Simulation summary

Within GLLB-SC, a sheet of InTe (space group P-6m2) (2 layers) is found to have a theoretical band gap E_g of 1.62 eV. In experiments on InTe (P63/mmc), the band gap is 1.8 eV (film, 2 layers, scanning tunnelling spectroscopy).
Within PBEsol, the (112̄0) face of MoSi₃C₄ (space group P3m1) (4.6 Å film) is found to have a density of electronic states g(E) within roughly 0.2 eV on either side of the Fermi level of 0.289 states/eV per atom.
Within PBEsol, the (100) face of Si₂CN₄ (space group Aea2) (13.8 Å film) is found to have an avg. NN distance r_NN of 1.490 angstrom, a geometric slab thickness excluding atomic radii of 12.25 angstrom and a shortest interatomic distance of 1.199 angstrom.
delta2-molybdenum mononitride was studied in LDA, where its average volume per atom equals 9.7 Å³ per atom. As measured, MoN (P63mc) has a volume of 10.01 Å³/atom (diffraction).
VNb₂CN₂ (space group P6̄m2) was studied in r2SCAN, where its lattice parameter a equals 2.924 angstrom and its unit-cell edge length c equals 8.375 angstrom.
Hf substituting for Ta in TaNbN2 (space group P-6m2) (1 in 9) was studied in PBE (remark: doubtful: it includes the strain energy of another functional's geometry), where its ΔE_sub equals -1.18 eV.
Within LDA, a neutral Cu interstitial in WSeTe (space group P63mc) (24-atom cell) is found to have a theoretical largest eigenvalue gap in the neighborhood of the Fermi level of 0.212 eV and a theoretical HOMO-LUMO gap of 0.000 eV.
Within PBE, the (001) face of Nb₃CN₂ (space group Immm) (4.7 Å film) is found to have a density of electronic states g(E) within roughly 0.2 eV on either side of the Fermi level of 0.505 states/eV per atom.
α-Bi₂SeO₅ was studied in B3LYP, where its theoretical largest eigenvalue gap in the neighborhood of the Fermi level equals 4.499 eV and its theoretical HOMO-LUMO gap equals 4.499 eV.
niobium diselenide (NbSe₂) (space group P6₃/mmc) was studied in vdW-DF-C09 (remark: doubtful: it includes the strain energy of another functional's geometry), where its formation energy equals -0.89 eV/atom.
Within PET-OMat-S (machine-learned potential), the (010) face of orthorhombic dicalcium germanide (9.6 Å film) is found to have a specific surface energy of 0.67 J/m².
Within PBE, Ti4O5 (space group I4/m) is found to have a formation energy of -2.71 eV/atom.
W₃Ti₅Si₆Ge₂ (space group Pmm2) was studied in optB86b-vdW, where its density of electronic states g(E) within roughly 0.4 eV on either side of the Fermi level equals 0.521 states/eV per atom.
The (100) face of Hg₂MgSeTe₂ (space group I4̄m2) (6.9 Å film) was studied in PBE, where its avg. NN distance r_NN equals 2.738 angstrom, its geometric slab thickness excluding atomic radii equals 5.185 angstrom and its shortest interatomic distance equals 2.674 angstrom.
A (001) film of copper (Cu) (about 11 Å thick) was studied in revPBE, where its density of electronic states g(E) within roughly 0.2 eV on either side of the Fermi level equals 0.342 states/eV per atom.
Within r2SCAN, a neutral P vacancy defect (site 3 of 3) in B₆P₅N (space group Cm) (36-atom cell) is found to have an avg. 1NN radial relaxation around the defect (+ outward, − inward) of 0.058 angstrom and a largest displacement magnitude among host-lattice atoms of 0.200 angstrom.
Within PBEsol, neutral interstitial Co in cobalt nickel silicide CoNiSi₄ (space group R3̄m) (24-atom cell, from the pure elements) is found to have a defect formation enthalpy ΔH_f of 0.05 eV.
Within PBEsol, LiPdAgIn (space group F-43m) (remark: without LO-TO splitting) is found to have a highest Γ-point phonon frequency of 351 cm^-1.
CuAu-ordered GaAs₀.₅P₀.₅ was studied in LDA, where its incompressibility equals 81 GPa.
Within PBE, the (001) face of orthorhombic perovskite scandium aluminate (9.9 Å film) is found to have a specific surface energy of 1.60 J/m².
Within LDA, the (001) face of B31 manganese phosphide (11.7 Å film) (remark: doubtful: it includes the strain energy of another functional's geometry) is found to have a specific surface energy of 2.73 J/m².
Within r2SCAN, the (112̄0) face of ordered Sn₀.₅Ge₀.₂₅Si₀.₂₅ (space group R3m) (6.4 Å film, hydrogen-capped) is found to have a conduction band minimum below the vacuum level of 3.53 eV.
Within LDA, Te replacing Cl in ordered TiNCl₀.₅Br₀.₅ (space group R3m) (1 in 4) (remark: doubtful: it includes the strain energy of another functional's geometry) is found to have a ΔE_sub of 3.07 eV.
Within rev-vdW-DF2, ScGe₂SbS₅ (space group P3m1) is found to have a formation energy of -0.81 eV/atom.